Computed values

scacchite (MnCl2), two-dimensional (2D) nanosheet, 2L | DFT (PBEsol) (remark: not the ground state) | total magnetic moment per atom: 1.7 μB/atom
HfCoNiSi2 (I-4m2) | WC | total magnetic moment per atom: 0.1 μB/atom
Fe2CoNi (P4/mmm), (110) facet, 8.1 Å thin film | DFT-LDA | total magnetic moment per atom: 1.9 μB/atom
VSnS4 (P2/m), sheet, 1 layer | PBE+D3(BJ) | total magnetic moment per atom: 0.1 μB/atom
Fe2Co (Fmmm), (010) facet, 6.0 Å thin film | DFT (PBEsol) | total magnetic moment per atom: 2.3 μB/atom
VTaO4 (I41md) | RPBE | total magnetic moment per atom: 0.3 μB/atom
FeCo2, (001) film, about 8 Å thick ({0001} on the underlying hexagonal axes), with Mn for the outermost Fe | DFT (PBEsol) | total magnetic moment per atom: 2.0 μB/atom
VMnB2 (Amm2), (010) surface, 9.0 Å film | DFT (PBE) (remark: doubtful) | total magnetic moment per atom: 0.3 μB/atom
CsFe2SiAs (I4mm), (100) surface, 7.3 Å film | DFT (PBEsol) | total magnetic moment per atom: 0.7 μB/atom
VCl3, two-dimensional (2D) nanosheet | DFT (PBE) | total magnetic moment per atom: 0.5 μB/atom
L12 Ni3Fe, (111) facet, 8.2 Å thin film | DFT (PBEsol) | total magnetic moment per atom: 1.2 μB/atom
Co, film with its surfaces parallel to the (001) planes, about 10 Å thick, with platinum in place of the outermost cobalt | rVV10 (remark: doubtful) | total magnetic moment per atom: 1.2 μB/atom
Cu2Sb-type MnAlGe (P4/nmm), (100) surface, 3.8 Å film | optB86b-vdW | total magnetic moment per atom: 1.0 μB/atom
brucite-type H2FeO2 | LDA+U (remark: doubtful: the run may have ended in a false, metastable or unconverged electronic or spin state) | total magnetic moment per atom: 0.8 μB/atom
B2 CoFe, (110) facet, 8.0 Å thin film | DFT (PBE) | total magnetic moment per atom: 2.2 μB/atom
CsCrF4 (P-62m) | r2SCAN meta-GGA | total magnetic moment per atom: 0.5 μB/atom
Ni2AuAg (C2/m), (010) facet, 5.5 Å thin film | DFT (PBE) | total magnetic moment per atom: 0.3 μB/atom
HfVO4 (Pmc2_1) | DFT (PBE) | total magnetic moment per atom: 0.2 μB/atom
CdCl2-type CoCl2, two-dimensional (2D) nanosheet, 2L | LDA (VWN)+U | total magnetic moment per atom: 1.0 μB/atom
Pd5Ni (P-3m1) | WC | total magnetic moment per atom: 0.4 μB/atom
Pr2Ni2I (P6_3/mmc) | DFT-LDA | total magnetic moment per atom: 1.0 μB/atom
L12 Fe3Pt (Pm-3m) | DFT-LDA | total magnetic moment per atom: 1.8 μB/atom; vs measured: Fe0.75Pt0.25 (alloy, Fm-3m): saturation moment per atom = 2.02 μB (experiment)
CoRu (P4/mmm), (110) facet, 3.6 Å thin film | r2SCAN+rVV10 (remark: doubtful) | total magnetic moment per atom: 1.3 μB/atom
NaFeO2 (R-3m), (11-20) facet, 5.7 Å thin film | r2SCAN meta-GGA | total magnetic moment per atom: 1.2 μB/atom